hcp magnesium metal by DFT-r2SCAN (remark: the same as without the splitting, since it has no polar mode) => highest phonon at Γ with LO-TO splitting 264 cm⁻¹
AlH3 in R-3c by RPBE => formation energy 0.06 eV/atom [experiment: formation enthalpy = -12 kJ/mol (298 K, calorimetry)]
CsCl-type cesium iodide by BEEF-vdW (remark: without LO-TO splitting) => highest zone-center phonon 48 cm-1 [experiment: highest zone-centre phonon = 63.71 cm⁻¹ (measured phonon dispersion)]
farringtonite (trimagnesium phosphate) by SCAN => lattice constant a 5.067 Å, lattice constant b 8.166 Å, lattice constant c 8.810 Å, cell angle β 120.88 degrees [experiment: a = 5.077, b = 8.231, c = 8.833 Å (monoclinic alpha phase, powder XRD, on the paper's own axes)]
lithium gallium oxide (LiGaO2) in Pna2_1, #33 by r2SCAN+rVV10 => formation energy -2.25 eV/atom
K3Nb2AsSe11 in Cc, #9 by r2SCAN+D3 => lattice constant a 14.921 Å, lattice constant b 12.853 Å, lattice constant c 9.937 Å, cell angle β 100.74 degrees
Y5Sn3 in P6_3/mcm, #193 by B3LYP => magnetic moment 0.00 μB/atom
half-Heusler lithium zinc phosphide by vdW-DF2 => lattice constant a 5.895 Å [experiment: a = 5.78 Å (antifluorite type)]
cubic SrF2 in Fm-3m by revPBE => elastic constant C33 107 GPa, elastic constant C44 24.3 GPa, elastic constant C66 24.3 GPa [experiment: C44 = 31.9 GPa (298 K, ultrasonic pulse superposition)]
titanium(IV) chloride (TiCl4) in P2_1/c, #14 by B3LYP (remark: it relaxed far from the starting structure) => formation energy -1.84 eV/atom
Ca3Al2Si3O12 in Ia-3d by rev-vdW-DF2 => elastic constant C33 306 GPa, elastic constant C44 97.5 GPa, elastic constant C66 97.5 GPa [experiment: C44 = 104.6 GPa (grossular, garnet, single crystal, 298 K, 99 mol% grossular)]
mcconnellite (cuprous chromite) by vdW-DF2 => volume 11.8 Å³/atom [experiment: volume = 10.91 Å³/atom (diffraction)]
RbSc(SeO3)2 in P6_3mc, #186 by DFT-r2SCAN => volume 16.8 Å³/atom [experiment: volume = 16.57 Å³/atom (298 K, diffraction)]
PbCl2-type thorium(IV) sulfide by r2SCAN0 => theoretical band gap 2.75 eV
tetragonal Cr5Si3 by DFT-r2SCAN => cohesive energy 4.11 eV per atom
strontium magnesium fluoride (SrMgF4) in P2_1, #4 by DFT-r2SCAN => lattice constant a 7.461 Å, lattice constant b 16.865 Å, lattice constant c 7.796 Å, cell angle β 105.02 degrees